crystal & symmetry & system & method & remark & result & experiment \\
\hline
HgCd3S4 & Pm & at 4.5 GPa & DFT (PBE) & - & hole effective mass (harmonic mean over directions) 0.267 m_e & - \\
Li6NbAsO8 & P2 & - & DFT (PBE) & - & calculated direct band gap 3.484 eV & - \\
wurtzite gallium antimonide & - & - & DFT (PBEsol) & - & B$_{0}$ 51 GPa & GaSb (zincblende, F-43m): bulk modulus = 56.9 GPa (elastic constants) \\
fluorite silicon dioxide & - & - & HSE06@PBE & - & calculated E$_{gap}$ 3.54 eV & SiO2 (amorphous, fused silica): band gap = 8.9 eV \\
Si2N2O & Cmc21 & +3.6% biaxial strain in the (010) plane, other dimensions held & DFT (PBEsol) & - & wavenumber of the lowest-lying optical phonon at the Brillouin zone centre (negative if imaginary) 178.8 cm⁻¹; mean high-frequency relative permittivity 3.423; isotropically averaged refractive index n(λ → ∞) 1.850 & unstrained Si2N2O (sinoite, Cmc21): refractive index = 1.855 (at 589 nm, middle principal value) \\
wurtzite gallium(III) arsenide & P6$_{3}$mc & under biaxial strain of +3% in the (0001) plane, other dimensions fixed & HSE06 hybrid DFT & - & calculated direct band gap 0.596 eV & unstrained GaAs (cubic, F-43m): band gap = 1.42 eV (direct) \\
antimony arsenide & P2$_{1}$/m & - & DFT (PBEsol) & - & calculated E$_{gap}$ 0.00 eV & SbAs (R3m): band gap = 0 eV (metallic, no gap) \\
Ru$_{2}$CoNi & P$\bar{6}$m2 & - & DFT (PBEsol) & - & calculated E$_{gap}$ 0.00 eV & - \\
KLiTa$_{2}$O$_{6}$ & R3 & - & MACE-MPA-0 (machine-learned potential) & - & wavenumber of the lowest-lying optical phonon at the Brillouin zone centre (negative if imaginary) 48.42 cm⁻¹ & - \\
yttrium platinum bismuthide & F$\bar{4}$3m & +2% strain applied along the [111] axis & RPBE & without LO-TO splitting & highest Γ-point phonon frequency 148 cm⁻¹ & - \\
GeSnC2 & R3m & - & DFT-LDA & - & density of states within about 0.2 eV of the Fermi energy 0.064 states/eV per atom & - \\
GeBi$_{2}$Sb$_{2}$Te$_{7}$ & P3m1 & - & DFT-LDA & doubtful: the gap is so narrow that the bands may be inverted & electron effective mass 0.10 m_e & - \\
In$_{2}$Al$_{2}$As$_{2}$SbP & P1 & P1 ordering, 67% unlike pairs & LAK & doubtful: it includes the strain energy of another functional's geometry & total-energy difference E − E(ordered Pm) -7.937 meV atom⁻¹ & - \\
CrVP$_{2}$ & Imm2 & - & MACE-MPA-0 (machine-learned potential) & - & E$_{form}$ -0.62 eV per atom & - \\
CaSrNF & R3m & +1% biaxial strain in the (0001) plane & r2SCAN meta-GGA & - & total energy per atom referenced to zero strain 1.433 meV atom⁻¹; direction-averaged in-plane stress σ$_{ip}$ (positive for tension) 1.513 GPa & - \\
HfV2TiO8 & Cmm2 & on the lattice of HfNb2TiO8 & PW91 & - & net magnetic moment μ 0.17 μB per atom & - \\
CoBi$_{2}$TiO$_{6}$ & C2/c & - & PBE+U & - & average volume per atom 12.8 Å³/atom & - \\
Ba$_{3}$Ti$_{2}$SnO$_{9}$ & Cmmm & under biaxial strain of -3% in the (001) plane, other dimensions fixed & DFT (PBE) & - & mean nearest-neighbour (NN) spacing 2.128 Å; minimum first-shell coordination distance d$_{min}$ of Ti 1.930 Å; d$_{max}$ from Ti to its first coordination shell 2.044 Å & - \\
Ti$_{3}$Fe$_{5}$ & Im$\bar{3}$m & - & EAM (force field) & - & average volume per atom 13.3 Å³/atom & - \\
MgZnO$_{2}$ & Pmc2$_{1}$ & -0.8% strain applied along the [100] axis & DFT-LDA & - & total energy per atom referenced to zero strain 0.294 meV atom⁻¹; uniaxial normal stress (compression negative) -1.009 GPa & - \\
hafnium orthosilicate & Ima2 & +1% strain applied along the [100] axis & SevenNet-0 (machine-learned potential) & - & average volume per atom 25.6 Å³/atom & unstrained HfSiO4 (I41/amd): volume = 10.73 Å³/atom (diffraction) \\
Mo$_{2}$NbSc & P2/m, no. 10 & - & DFT (PBEsol) & - & unit-cell edge length a 2.796 Å; unit-cell edge length b 4.451 Å; unit-cell edge length c 5.463 Å; density ρ 8.142 g/cm³; mean nearest-neighbour (NN) spacing 2.740 Å; conventional unit cell angle β 98.40 deg & - \\
Cu$_{2}$SSe & P$\bar{6}$m2 & - & SevenNet-0 (machine-learned potential) & - & average volume per atom 18.8 Å³/atom & - \\
2H-tungsten diselenide & - & (0001) plane strained biaxially by -0.5% & MACE-MPA-0+D3(BJ) (machine-learned potential) & - & average volume per atom 20.4 Å³/atom & unstrained WSe2 (P63/mmc): volume = 20.26 Å³/atom (diffraction) \\
GeBi$_{2}$Te$_{4}$ & R$\bar{3}$m & under 4 GPa & GFN1-xTB (tight binding) & without LO-TO splitting & highest Γ-point phonon frequency 184 cm⁻¹ & GeBi2Te4 (R-3m) at ambient pressure: highest zone-centre phonon = 152 cm⁻¹ (single crystal, 300 K, Raman scattering) \\
osmium diselenide & Pa$\bar{3}$ & - & PET-OMAD-S (machine-learned potential) & - & average volume per atom 17.4 Å³/atom & volume = 17.52 Å³/atom (diffraction) \\
In$_{2}$Ag$_{3}$Sn$_{2}$ & C2/m & shear strain of +2.25% between the [100] and [010] directions & DFT (PBE) & - & calculated E$_{gap}$ 0.00 eV & - \\
HZO & Pc & under 16 GPa & r2SCAN meta-GGA & - & unit-cell edge length a 4.936 Å; unit-cell edge length b 5.182 Å; unit-cell edge length c 4.985 Å; density ρ 8.751 g/cm³; mean nearest-neighbour (NN) spacing 2.029 Å; minimum first-shell coordination distance d$_{min}$ of O 1.997 Å & - \\
beta-germanium(IV) nitride & - & under biaxial strain of +1.5% in the (0001) plane, other dimensions fixed & PBE+D3(BJ) & doubtful: it includes the strain energy of another functional's geometry & total energy per atom referenced to zero strain 3.511 meV atom⁻¹ & - \\
AlB$_{3}$N$_{2}$P$_{2}$ & P3m1 & under 1 GPa & MS2 & - & calculated E$_{gap}$ 0.00 eV & - \\
SnGeSi$_{3}$ & R3m & - & PET-OMat-S (machine-learned potential) & - & average volume per atom 23.9 Å³/atom & - \\
Ba$_{2}$ScTaO$_{6}$ & P4/mmm & - & AM05 & - & calculated E$_{gap}$ 0.98 eV & Ba2ScTaO6 (Fm-3m): band gap = 4.66 eV (powder, diffuse reflectance) \\